Calculated properties

HfSn3S4Se4 [Pm, monoclinic]
functional: PET-OMat-S+D3(BJ) (machine-learned potential)
formation energy: -0.7 eV per atom

Mg3Zn2CdTe6 (magnesium zinc cadmium telluride) [P31m, trigonal]
functional: DFT-r2SCAN
directionally averaged hole effective mass (harmonic mean): 0.338 m_0
mixing enthalpy with respect to P3m1 MgZnTe2 and P3m1 MgCdTe2: -3.877 meV atom⁻¹

BiScSeTe2, ultrathin sheet
functional: DFT-PBEsol
calculated maximum gap around the Fermi energy: 0.667 eV
calculated occupied-unoccupied gap: 0.667 eV

Cu (copper), slab cut parallel to the (110) plane, approximately 9 Å thick, with Au on the outermost Cu sites
functional: DFT-r2SCAN
work function: 4.8 eV

Ca2PbO4 (dicalcium lead tetraoxide) [Pbam, orthorhombic], (010) slab, 9.7 Å thin film
functional: DFT-PBE
ionization potential (IP): 4.8 eV

LuSc2F9 (lutetium scandium fluoride) [Cmmm, orthorhombic], neutral native Lu interstitial, pure-element reservoirs, 24-atom supercell
functional: DFT-PBE
remark: doubtful: it includes the strain energy of another functional's geometry
E_form: 2.4 eV

CsRbTiF6 (cesium rubidium titanium fluoride) [P3m1, trigonal], (11-20) slab, 9.1 Å thin film
functional: DFT-PBE
calculated min. direct gap: 4.428 eV

GaAl2Sb3 (gallium aluminum antimonide) [P3m1, trigonal], neutral Ga antisite on the Al site (site 2 of 2), pure-element reservoirs, 24-atom supercell
functional: PBE+D3
remark: doubtful: it includes the strain energy of another functional's geometry
E_form: 0.0 eV

AuAg [Pmmn], (010) surface, 10.1 Å film
functional: DFT-PBEsol
work function: 4.7 eV

Co-Pt-Ni compound CoPtNi [P3m1, trigonal], (11-20) slab, 6.5 Å thin film
functional: DFT-PBEsol
density of states within about 0.2 eV of the Fermi energy: 1.216 states/eV per atom
electron spin polarization in an energy window around E_F: -60.36 %
highest spin magnetic moment among all atomic sites: 1.974 μ_B

ZnHgTe2 [R3m]
functional: DFT-PBE
a: 4.534 Å
lattice constant c: 22.27 Å
ρ: 6.548 g/cm³
mean NN distance: 2.730 Å
minimum interatomic distance: 2.673 Å

Al2GaP2As [P3m1], (11-20) surface, 7.8 Å film
functional: SCAN
ionization potential (IP): 5.8 eV

half-Heusler MgCuSn, (110) slab, 4.4 Å thin film
functional: DFT-PBEsol
mean NN distance: 2.600 Å
separation of the film's two opposite outermost atomic planes: 2.275 Å
minimum interatomic distance: 2.595 Å

TiSnS4 (titanium tin sulfide) [Imma, orthorhombic], (110) slab, 12.5 Å thin film
functional: DFT-PBEsol
surface energy: 0.3 J/m2

beta-diplatinum silicide
functional: DFT-r2SCAN
formation energy: -0.6 eV per atom
measured: Pt2Si (I4/mmm): formation enthalpy -190 kJ/mol (298.15 K, calorimetry)

MnZnS2 [Cm], neutral Zn vacancy, 32-atom cell, from the pure elements
functional: DFT-r2SCAN
remark: doubtful: it includes the strain energy of another functional's geometry
E_form: 3.7 eV

ZnTe (zinc telluride) [P63mc, hexagonal], neutral vacancy on the Zn sublattice (site 2 of 2), 32-atom supercell
functional: RPBE+D3
remark: doubtful
total spin moment per cell: 0.202 μ_B
highest spin magnetic moment among all atomic sites: 0.025 μ_B

ZnHgSSe [P3m1], (11-20) surface, 8.3 Å film
functional: DFT-HSE06
ionization potential (IP): 6.5 eV

ordered Mg0.5Zn0.5Se [P3m1, trigonal], (11-20) slab, 6.1 Å thin film
functional: MACE-MPA-0+D3(BJ) (machine-learned potential)
surface energy: 0.6 J/m2

cubic perovskite SrTaO3, neutral Sr antisite on the Ta site, pure-element reservoirs, 40-atom supercell
functional: rev-vdW-DF2
remark: doubtful: it includes the strain energy of another functional's geometry
E_form: 2.1 eV

Sr3AsBr3 [Pm-3m, cubic]
functional: DFT (LDA)
atomic volume: 32 Å^3/atom

LiCoAs [P4/nmm], (100) surface, 9.4 Å film
functional: DFT-PBE
density of states within about 0.2 eV of the Fermi energy: 0.674 states/eV per atom

rock-salt PbSe [Fm-3m], neutral Se vacancy, 32-atom cell, Pb-rich
functional: WC
remark: doubtful
E_form: 1.4 eV

LiC (lithium carbide) [Immm, orthorhombic]
functional: LAK
calculated bandgap energy: 3.9 eV